DFT results

LiGe3SbTe5 [Cm] / r²SCAN / calculated band-gap energy: 0.6 eV
Cl4Cu2Zn [I-42m, #121] / HSE06 / calculated band-gap energy: 3.2 eV
O3P4S6 [P21/m, #11] / GW (G0W0@r2SCAN) / calculated band-gap energy: 5.2 eV
Mn2Al3Si2 [Cm] / r²SCAN / calculated band-gap energy: 0.0 eV
CoNiSi4 [R-3m] / r²SCAN / calculated band-gap energy: 0.0 eV
C6Hf5Ti [C2/m, #12] / r²SCAN / calculated band-gap energy: 0.0 eV
La3O6Y [R-3, #148] / HSE06 / calculated band-gap energy: 5.4 eV
CFO2Rb [Pnma, #62] / HSE06 / calculated band-gap energy: 7.1 eV
KO6SbW [Ima2, #46] / HSE06 / calculated band-gap energy: 4.5 eV
AgRb2Se4V [Fddd, #70] / GW (G0W0@HSE06) / calculated band-gap energy: 2.4 eV
rucklidgeite (Bi2PbTe4) / HSE06 with spin-orbit coupling / calculated band-gap energy: 0.2 eV [experiment: band gap 0.23 eV (an indirect gap, at 17 K, by angle-resolved photoemission, on a single crystal)]
B4DyW [Pbam, #55] / HSE06 (remark: 4f levels left out) / calculated band-gap energy: 0.4 eV
PbGa2O4 [Ama2] / G0W0 with spin-orbit coupling / calculated band-gap energy: 5.4 eV
OsPS [P21/c] / DD-r2SCANH with spin-orbit coupling / calculated band-gap energy: 1.3 eV
aluminum arsenate [I41md, #109] / HSE06 / calculated band-gap energy: 2.9 eV
CoCrIr2 [Pmmn, #59] / PBEsol / calculated band-gap energy: 0.0 eV
Al2GaN3 [Cmc21, #36] / G0W0 with spin-orbit coupling / calculated band-gap energy: 5.4 eV [experiment: Al2GaN3 (alloy, P63mc): band gap 4.87 eV (film, optical transmittance and reflectance)]
potassium hexahydridoaluminate [P21/c, #14] / HSE06 / calculated band-gap energy: 4.0 eV
CHf2N4 [P-3m1, #164] / HSE06 / calculated band-gap energy: 3.6 eV
Au2BrRb3 [I4/mmm, #139] / HSE06 / calculated band-gap energy: 3.1 eV
Sr2YSbO6 [P21/c] / HSE06 / calculated band-gap energy: 5.8 eV
AgAs2S6V [P1, #1] / HSE06 / calculated band-gap energy: 1.8 eV
GeO6SrTe [P312, #149] / HSE06 / calculated band-gap energy: 5.1 eV
Ag2CdGeTe4 [I-4] / HSE06 / calculated band-gap energy: 0.8 eV